How well do first-principles methods describe Sr3P4O13 (P-1)?

### Volume
| source | value | notes |
|---|---|---|
| r2SCAN meta-GGA | 13.5 Å³/atom | calculated |
| experiment | 13.49 Å³/atom | diffraction |